Compound; Symmetry; System; Theory; Remark; Volume per atom [Å3/atom]; expt.
Nb3MoS8; Pmm2; -1% uniaxial strain along [001]; GFN1-xTB (tight binding); doubtful: it relaxed to a cell whose proportions differ from the given one's by over 8%; 16.9; -
zinc tin trioxide (ZnSnO₃); C2/m; +3.6% strain applied along the [010] axis; rigid-ion Morse (force field); -; 12.3; -
wurtzite cadmium(II) sulfide; P6₃mc; -; PW91; -; 25.8; volume 25.12 Å³/atom (diffraction)
B2 W₀.₅Mo₀.₅; Pm3̄m; input structure in space group P4/mmm; DFT-PBEsol; -; 15.5; -
BaAg2O2; I41/amd; -0.5% biaxial strain in the (110) plane; DFT-PBEsol; -; 18.2; -
TiTaRuNi; F4̄3m; P = 2 GPa; DFT-PBE; -; 14.7; -
fcc metallic rhodium; -; -; DFT-PBE; -; 14.0; volume 13.75 Å³/atom (diffraction)
InGaSe2; I222; -1% biaxial strain in the (001) plane; DFT-PBE; -; 26.4; -
AgCuNiSn; Pmn2₁; -; DFT-PBE; -; 15.5; -
PbCdSeTe; Amm2; P = 2 GPa; DFT-PBEsol; -; 27.4; -
In₂Ga₃AlAs₆; P1; ε_biax = +1.2% in the (001) plane; DFT-PBEsol; doubtful: it relaxed to a cell whose proportions differ from the given one's by over 8%; 24.9; -
PrScAgZn; P4mm; -; DFT-PBEsol; -; 20.8; -
CrCoAs₂; Pmc2₁; -; DFT-PBEsol; -; 13.5; -
Pb2SeTe; R-3m; +0.5% biaxial strain in the (0001) plane; DFT-r2SCAN; -; 32.2; -
PdAu₃Sn₂; C2/m; ε_biax = -0.75% in the (001) plane; DFT-PBE; -; 20.9; -
B₂NAs; R3m; -; MACE-MPA-0 (machine-learned potential); -; 10.0; -